First-principles data

* Zn2NiO3 (P-3m1, trigonal), on the lattice of Mn2NiO3: PBE Hill shear modulus 52.09 GPa, Young's modulus E in the Hill approximation 139.6 GPa, C11 227.1 GPa, C12 113.2 GPa, C13 99.39 GPa, C33 227.7 GPa
* Ge2BiSc3Te8 (Pm, monoclinic): PET-OMAD-S (machine-learned potential) Hill shear modulus 8.85 GPa, Young's modulus E in the Hill approximation 21.80 GPa, isotropic Poisson ratio (VRH) 0.231, longitudinal wave velocity of the polycrystalline aggregate 2.090 km s⁻¹, transverse sound velocity vt of the polycrystalline aggregate 1.235 km s⁻¹, ΘD (elastic) 129.9 K
* Sr2ZrSnO6 (C2/m): MACE-MPA-0 (machine-learned potential) Hill shear modulus 75.48 GPa, Young's modulus E in the Hill approximation 193.0 GPa, isotropic Poisson ratio (VRH) 0.279, longitudinal wave velocity of the polycrystalline aggregate 6.573 km s⁻¹, transverse sound velocity vt of the polycrystalline aggregate 3.642 km s⁻¹, ΘD (elastic) 500.7 K
* In2AlPSb2 (I-4m2, tetragonal): LDA Hill shear modulus 28.92 GPa, Young's modulus E in the Hill approximation 74.10 GPa, C11 101.1 GPa, C12 25.03 GPa, C13 43.09 GPa
* zinc-blende SiGe: r2SCAN Hill shear modulus 63.18 GPa, Young's modulus E in the Hill approximation 152.3 GPa, energy relative to the Pm phase -9.13 meV per atom, isotropic Poisson ratio (VRH) 0.205, estimated Vickers hardness (empirical correlation) 9.540 GPa
* Mo2VN3 (Cmc21): MACE-MPA-0 (machine-learned potential) Hill shear modulus 155.9 GPa, Young's modulus E in the Hill approximation 406.6 GPa, isotropic Poisson ratio (VRH) 0.304, longitudinal wave velocity of the polycrystalline aggregate 8.231 km s⁻¹, transverse sound velocity vt of the polycrystalline aggregate 4.369 km s⁻¹, ΘD (elastic) 682.8 K
* ScGaN2 (P4/mmm): PBE Hill shear modulus 130.0 GPa, Young's modulus E in the Hill approximation 317.4 GPa, C11 396.6 GPa, C12 53.01 GPa, C13 125.2 GPa, C33 304.0 GPa
* Ca3GeS (Pm-3m, cubic): PBE Hill shear modulus 26.77 GPa, Young's modulus E in the Hill approximation 65.23 GPa, C11 103.8 GPa, C12 6.04 GPa, C44 17.46 GPa
* wurtzite InN (P63mc): PBE Hill shear modulus 52.45 GPa, Young's modulus E in the Hill approximation 137.4 GPa, C11 197.1 GPa, C12 91.82 GPa, C13 75.03 GPa, C33 205.4 GPa; vs observed: C12 = 104 GPa (wurtzite, 300 K); InN (P63mc): C11 = 225 GPa (film, grazing-incidence inelastic x-ray scattering), C13 = 108 GPa (film, grazing-incidence inelastic x-ray scattering), C33 = 265 GPa (film, grazing-incidence inelastic x-ray scattering)
* Al4PAs2Sb (P3m1, trigonal): PET-MAD-S 1.6 (machine-learned potential) Hill shear modulus 36.85 GPa, Young's modulus E in the Hill approximation 93.15 GPa, C11 116.0 GPa, C12 44.94 GPa, C13 31.75 GPa, C33 143.6 GPa
* half-Heusler ScPtSb: PBEsol Hill shear modulus 58.69 GPa, Young's modulus E in the Hill approximation 152.3 GPa, C11 188.8 GPa, C12 93.24 GPa, C44 67.36 GPa
* InAl2P3 (I-4m2): GFN1-xTB (tight binding) Hill shear modulus 31.31 GPa, Young's modulus E in the Hill approximation 81.80 GPa, C11 118.7 GPa, C12 37.09 GPa, C13 56.94 GPa, C33 93.81 GPa
* frankdicksonite (barium fluoride): MACE-MPA-0 (machine-learned potential) Hill shear modulus 22.55 GPa, Young's modulus E in the Hill approximation 59.63 GPa, C11 85.81 GPa, C12 40.86 GPa, C44 22.60 GPa, isotropic Poisson ratio (VRH) 0.322; vs observed: shear modulus = 25 GPa (cubic, 293 K, polycrystal average from single-crystal data), Young's modulus = 65 GPa (cubic, 293 K, polycrystal average from single-crystal data), C11 = 89.48 GPa (CaF2 type, single crystal, 295 K), C12 = 41 GPa (frankdicksonite, single crystal, 298 K), C44 = 25.68 GPa (single crystal, 298 K), Poisson's ratio = 0.31 (fluorite)
* hawleyite (cadmium sulfide): PBE+D3(BJ) Hill shear modulus 15.83 GPa, Young's modulus E in the Hill approximation 43.61 GPa, C11 70.65 GPa, C12 53.97 GPa, C44 24.26 GPa; vs observed: CdS (P63mc): shear modulus = 15 GPa; CdS (hexagonal, P63mc): Young's modulus = 42 GPa (polycrystal, 293 K)
* Sn2GePb5 (Pmm2, orthorhombic): PET-OMAD-S (machine-learned potential) Hill shear modulus 11.45 GPa, Young's modulus E in the Hill approximation 30.87 GPa
* tin (Sn) (Fd-3m, cubic), at 8 GPa: PBE Hill shear modulus 23.91 GPa, Young's modulus E in the Hill approximation 64.25 GPa, C11 89.75 GPa, C12 57.70 GPa, C44 31.27 GPa; vs observed: Sn (I41/amd) at ambient pressure: shear modulus = 18.4 GPa (cast), Young's modulus = 55 GPa (298 K); Sn (cubic, Fd-3m) at ambient pressure: C11 = 69 GPa (single crystal); Sn (gray tin, Fd-3m) at ambient pressure: C12 = 29.3 GPa, C44 = 36.2 GPa